Computed values

Formula & Space group & Case & Theory & Calculated band gap [eV] & experimental value \\
\hline
HgI & I4/mmm & - & r²SCAN+D3(BJ) & 1.41 & band gap = 2.37 eV (at 300 K, by optical absorption, on a single crystal) \\
AlInSiS & Cc & - & DFT-HSE06 & 1.95 & - \\
rhombohedral Co$_{3}$NiSi$_{4}$ & R3, #146 & - & DFT-HSE06 & 0.00 & - \\
rhombohedral CsK$_{2}$BiF$_{6}$ & R3, #146 & - & DD-PBE0 & 8.81 & - \\
monoclinic Pb$_{2}$SnCdSe$_{4}$ & Pm, #6 & with the lattice vectors of Pb$_{2}$SnZnSe$_{4}$ & PBE0 & 2.05 & - \\
orthorhombic TiGeO$_{4}$ & Cmmm, #65 & - & DD-r²SCANH & 3.20 & - \\
hexagonal PtIr$_{2}$Cu$_{3}$ & P$\bar{6}$m2, #187 & - & HSE03 & 0.00 & - \\
TaV2Mo3 & Cmmm & - & WC & 0.00 & - \\
MgLiCuSnS4 & I-4 & - & DFT-HSE06 & 2.29 & - \\
SrCaSe6 & P-4 & - & DFT-PBEsol & 0.93 & - \\
L12 Pt$_{3}$In & Pm$\bar{3}$m, #221 & uniaxially strained by +2.25% along [111] & rev-vdW-DF2 & 0.00 & unstrained Pt3In (Cu3Au type, Pm-3m): band gap = 0 eV (a metal, no gap) \\
In2GaAlAs4 & R3m & - & CAM-B3LYP & 3.06 & - \\